With DFT-r2SCAN, we obtain for RuCuBe2 (Fm-3m) an E_form of -0.25 eV/atom.

With DFT-r2SCAN, we obtain for beta1-NiZn (P4/mmm, no. 123) a hyperbolic bandwidth of 0.00 eV, a chroma of 13, a color coordinate L* of 80, a red–green coordinate a* of 0.00, a b* component in CIE L*a*b* color space of 13 and a smallest eigenvalue of the plasma frequency tensor of 5.51 eV.

Calculations on Be1 Cl4 Na2 (Pc, no. 7) with DFT-r2SCAN (remark: without LO-TO splitting) yield a top zone-centre optical mode of 582 cm^-1.

When GaSe (P63/mmc) is measured, the volume is 24.24 Å³/atom (diffraction). With r2SCAN+rVV10, we obtain for GaSe (C2/m) a volume per atom of 26.2 Å³/atom.

Calculations on Ti2AlB2 (P-6m2) (compare: mixture) with RPBE against the same mixture yield a RPBE energy relative to the mixture of competing phases of 4 meV atom⁻¹.

Calculations on Ca2 Cu3 O5 (Cmmm, no. 65) with rev-vdW-DF2 yield a volume per atom of 11.8 Å³/atom.

Calculations on HI (P42/n) with r2SCAN+rVV10 yield a calculated electronic band gap of 3.96 eV.

With a learned potential, harmonic, on a structure that the potential relaxed and DFT didn't, we obtain for Be1 Mo3 Sn2 Ta3 (P-62m, no. 189) (element: Sn) a MLIP-predicted lowest ω_opt(Γ) (< 0 if imaginary) of 83 cm^-1, a MLIP highest zone-center phonon frequency without the non-analytical correction of 611 cm^-1, a lowest phonon frequency at cell-doubling wavevectors from a machine-learning potential (negative if imaginary) of 44 cm^-1, a MLIP minimum phonon frequency ω_min (negative if imaginary, otherwise 0) of 0 cm^-1, a maximum phonon frequency (machine-learning potential) of 617 cm^-1 and an average vibrational frequency calculated with a machine-learned force field of 207 cm^-1.

With r2SCAN+rVV10, we obtain for D022 HfAl3 a free-carrier plasma frequency along the direction where it is highest of 5.18 eV and a ħω_p,max − ħω_p,min of 0.41 eV.

Calculations on Nb3 Te4 (Pm-3m, no. 221) with DFT-PBEsol yield a crystallographic density Dx of 7.62 g/cc and a density of states at the Fermi level of 1.09 per eV per atom.

Calculations on H6 Li1 Pd1 Sr2 (P4/mmm, no. 123) (without spin polarization) with DFT-r2SCAN yield a volume per atom of 11.3 Å³/atom.

Calculations on CoSiP3 (P21) with DFT-r2SCAN yield a volume per atom of 14.7 Å³/atom.

With DFT-HSE06, we obtain for Ag2PdO2 (Immm) a calculated Eg (direct) of 2.23 eV, a crystallographic density Dx of 8.42 g/cc and an energy relative to the most stable decomposition products of 44 meV atom⁻¹.

Calculations on Fe1 S1 Ti1 (F-43m, no. 216) with DFT-HSE06 yield a net magnetic moment μ of 0.00 μB per atom.

Calculations on ScRu2Al (Fm-3m) with DFT-r2SCAN yield an ωln of 17.4 meV, a clean-limit London penetration depth (r2SCAN) of 43 nm, an intrinsic coherence length ξ0 from r²SCAN of 138 nm, a superconducting gap variation over the Fermi surface (r2SCAN) of 40 % and a λ⟨ω²⟩ (r2SCAN) of 227 meV².

Calculations on B1 O4 Sc1 Sr1 (Pnma, no. 62) with DFT-r2SCAN yield a volume per atom of 12.5 Å³/atom.

Calculations on Au2 Si2 Th1 (I4/mmm, no. 139) (element: Au) with PBEsol, harmonic yield a lowest Γ-point optical phonon frequency (PBEsol, negative if imaginary) of 44 cm^-1, an ω_max(Γ) (PBEsol, no NAC) of 463 cm^-1, a lowest cell-doubling zone-boundary phonon frequency from PBEsol (imaginary frequencies given as negative) of 41 cm^-1, a PBEsol minimum phonon frequency ω_min (negative if imaginary, otherwise set to 0) of 0 cm^-1, a maximum phonon frequency (PBEsol) of 463 cm^-1 and a PBEsol mean phonon frequency ⟨ω⟩ of 160 cm^-1.

Calculations on Cr1 S3 Sb1 (Pnma, no. 62) with DFT-r2SCAN (remark: the magnetic order is undecided) yield a net magnetic moment μ of 0.60 μB per atom.

With DFT-PBEsol, we obtain for C2 Ta2 Zr1 (R-3m, no. 166) a crystallographic density Dx of 11.96 g/cc and a density of states at the Fermi level of 0.20 per eV per atom.

With anisotropic Eliashberg theory in PBEsol, we obtain for LaPd5 (Cmmm) a superconducting transition temperature from anisotropic Eliashberg theory of 0.0 K.

Calculations on weberite-type Na2Te2O7 with G0W0 with spin-orbit coupling yield a calculated electronic band gap of 3.55 eV.

With G0W0 from r2SCAN, we obtain for Ca2PF (Pmmn) a minimum direct band gap Eg (G0W0 on r2SCAN) of 2.55 eV and a ΔEg (direct minus fundamental, G0W0 from r²SCAN) of 0.00 eV.

Calculations on Ca1 Cu2 Mg2 (I4/mmm, no. 139) with phonons alone in PBEsol, at 300 K yield an electron mean free path at room temperature of 16.9 nm.

With phonons alone in r2SCAN, at 300 K, we obtain for Ir1 Li1 Ru2 (P3m1, no. 156) an electron mean free path λ at room temperature (r2SCAN) of 8.6 nm.

Calculations on Ag1 Na3 O2 (Ibam, no. 72) with DFT-r2SCAN yield an average lattice thermal conductivity κL at room temperature without isotope scattering (Boltzmann transport equation, r2SCAN) of 4.33 W/m·K and a Γ_4ph/Γ_total of heat-carrying phonons at room temperature (r2SCAN, BTE) of 8 %.

With r2SCAN+rVV10, we obtain for I6 Li2 Pd1 (C2/m, no. 12) a volume per atom of 34.3 Å³/atom.

With a learned potential, quasi-harmonic to first order, on a structure that the potential relaxed and DFT didn't, we obtain for Cs1 F6 K1 Mg2 (Fm-3m, no. 225) an average linear thermal expansion coefficient at room temperature (machine-learning potential) of 18.7 ×10⁻⁶ K⁻¹, a thermodynamic Grüneisen parameter at room temperature computed with a machine-learned interatomic potential of 1.57, an αV KT (300 K, ML potential) of 4.18 MPa/K, a linear thermal expansion coefficient along the a axis at room temperature from a machine-learning potential of 18.7 ×10⁻⁶ K⁻¹, a linear thermal expansivity parallel to b at room temperature (machine-learned force field) of 18.7 ×10⁻⁶ K⁻¹ and an αc (300 K, MLIP) of 18.7 ×10⁻⁶ K⁻¹.

With DFT-PBEsol, we obtain for La1 Rh1 (Pnma, no. 62) an intrinsic resistivity at 300 K of 42.0 μΩ cm.

With r2SCAN, from the optical spectrum, we obtain for B2 AuCd a plasma frequency of the Drude term of 9.14 eV.

Calculations on I3 P12 Y1 (P-1, no. 2) with DFT-HSE06 yield a calculated Eg (direct) of 1.05 eV and a calculated band gap including spin-orbit coupling of 1.05 eV.

Calculations on YRe2AlC (Cmcm) with DFT-r2SCAN yield a crystallographic density Dx of 10.32 g/cc, an energy relative to the most stable decomposition products of 79 meV atom⁻¹, a cohesion energy of 6.44 eV/atom and a density of states at the Fermi level of 0.45 per eV per atom.

Calculations on Bi1 F6 Fr1 (R-3, no. 148) with DFT-HSE06 yield a calculated Eg (direct) of 5.40 eV.